First-principles data

1. HfGd4Sb9 [P4/n]: PBE+U lattice constant a 9.320 Å, lattice constant c 9.191 Å
2. Cr2KRb3F12 [P-4m2]: PBE+U lattice constant a 6.181 Å, lattice constant c 8.491 Å
3. Ni3PtFe2Mn2 [Amm2], under uniaxial strain of +1% in the [100] direction: PBEsol lattice constant a 2.656 Å, lattice constant b 13.88 Å, lattice constant c 5.170 Å, density 10.33 g/cm³, mean distance to the nearest neighbour 2.496 Å, shortest distance from Mn to its first shell of neighbours 2.487 Å
4. NaAuTe4 [P2/c]: r2SCAN lattice constant a 9.416 Å, lattice constant b 4.777 Å, lattice constant c 10.25 Å, density 6.042 g/cm³, mean distance to the nearest neighbour 2.756 Å, β of the conventional cell 119.5 °
5. PrNiB4 [I4/mmm]: PBE lattice constant a 7.708 Å, lattice constant c 8.662 Å [measured: a = 7.683, c = 8.67 Å (298 K)]
6. HfTiCN [P4/mmm]: PBE lattice constant a 3.137 Å, lattice constant c 4.493 Å, density 9.476 g/cm³, mean distance to the nearest neighbour 2.219 Å, shortest distance from Ti to its first shell of neighbours 2.219 Å, longest distance from Ti to its first shell of neighbours 2.246 Å
7. Li3Ag3Sn2 [Pmm2], +1% biaxial strain in the (001) plane: PBEsol lattice constant a 4.743 Å, lattice constant b 6.027 Å, lattice constant c 4.912 Å, density 6.882 g/cm³, mean distance to the nearest neighbour 2.830 Å, shortest distance from Li to its first shell of neighbours 2.803 Å
8. Al2NP [R3m], under uniaxial strain of +2% in the [1-100] direction: PBEsol lattice constant a 3.492 Å, lattice constant c 17.38 Å, density 2.722 g/cm³, mean distance to the nearest neighbour 2.027 Å, shortest distance from N to its first shell of neighbours 1.900 Å, longest distance from N to its first shell of neighbours 2.094 Å
9. NbTaO5 [Cmmm]: PBE lattice constant a 7.467 Å, lattice constant b 9.636 Å, lattice constant c 7.467 Å, density 4.375 g/cm³, mean distance to the nearest neighbour 1.918 Å
10. K4Cd2CS2 [P4/mmm]: PBE lattice constant a 5.005 Å, lattice constant c 10.09 Å, density 3.005 g/cm³, mean distance to the nearest neighbour 2.894 Å, shortest distance from S to its first shell of neighbours 3.083 Å, longest distance from S to its first shell of neighbours 3.103 Å
11. CuBaTeF [P4/nmm]: PBEsol lattice constant a 4.363 Å, lattice constant c 9.262 Å, density 6.547 g/cm³, mean distance to the nearest neighbour 2.637 Å [measured: a = 4.43, c = 9.371 Å (cell quoted from ICSD entry 245624)]
12. Ga4Te3S [P3m1], -3% (0001) biaxial strain: PBE+D3(BJ) lattice constant a 3.855 Å, lattice constant c 16.53 Å, density 5.414 g/cm³, mean distance to the nearest neighbour 2.501 Å, shortest distance from Te to its first shell of neighbours 2.618 Å, longest distance from Te to its first shell of neighbours 2.624 Å